DFT results

Q: What does DFT (PBE) give for the (010) surface of MoGeO4 (space group Cmmm) (10.1 Å film) (remark: not the ground state; doubtful)?
A: The mean density of states in a window of roughly ±0.2 eV centred on E$_{F}$ is 0.345 states/eV per atom and the spin polarization P close to the Fermi level is 58.09 %.

Task: estimate the DFT (LDA) result for a Zr atom occupying a Hf lattice site in Ta$_{2}$Hf$_{2}$CN$_{3}$ (space group P-6m2) (1 out of 8).
Answer: mean density of states in a window of roughly ±0.4 eV centred on E$_{F}$ 0.301 states/eV per atom

Q: What does DFT (PBE) give for NbSiAs (100) (space group P4/nmm) (5.3 Å thin film)?
A: The mean density of states in a window of roughly ±0.2 eV centred on E$_{F}$ is 0.869 states/eV per atom.

Task: estimate the PBE+D3(BJ) result for the (001) surface of rock-salt RbF (space group Fm-3m) (5.7 Å film).
Answer: ionization potential 5.62 eV

In the lab, Ru (P63/mmc) shows a volume of 13.57 Å³/atom (diffraction).
Q: What does DFT (PBE) give for body-centered cubic elemental ruthenium?
A: The cell volume per atom is 14.2 Å³/atom.

Q: What does HSE06@PBE give for S substituting for Br in matlockite-type SrFBr (space group P4/nmm) (1 in 8)?
A: The computed largest eigenvalue gap in the neighborhood of the Fermi level is 3.719 eV, the computed HOMO-LUMO energy gap ΔE$_{HL}$ is 2.003 eV, the total spin moment per cell is 1 μB and the largest atomic spin magnetic moment is 0.435 μB.

Q: What does DFT (LDA) give for AuCuIn$_{8}$ (010) (space group C222) (17.9 Å thin film)?
A: The electron work function is 3.99 eV.

Q: What does PBE+D3(BJ) give for a 2D slab of 1T-Nb$_{2}$CS$_{2}$ (space group P-3m1) (2 layers thick)?
A: The electron work function is 5.58 eV.

Task: estimate the r2SCAN+rVV10 result for a 2D slab of MoReSe$_{4}$ (space group Cm) (2 layers thick).
Answer: electron work function 4.36 eV

Task: estimate the DFT (r2SCAN) result for Zr$_{2}$Ti$_{2}$C$_{3}$N (space group R3m).
Answer: lattice constant a 3.195 Å and unit cell dimension c 31.10 Å

Task: estimate the DFT (PBEsol) result for a Hf atom occupying a Ca lattice site in calcium pernitride (space group I4/mmm) (1 out of 8).
Answer: mean density of states in a window of roughly ±0.4 eV centred on E$_{F}$ 0.418 states/eV per atom

Task: estimate the PBE+D3(BJ) result for Nb substituting for Ti in HfTiCl8 (space group P2) (1 in 4).
Answer: total spin moment per cell 1 μB and largest atomic spin magnetic moment 0.489 μB